First-principles data

When 1T-VSe2 [P-3m1] is calculated with vdW-DF-cx, the volume is 19.2 Å³/atom.
We ran LAK on Y$_{3}$Sc$_{2}$Al$_{3}$O$_{12}$ garnet and found that its volume is 12.0 Å³/atom. Experimentally, it has a volume of 11.55 Å³/atom (diffraction).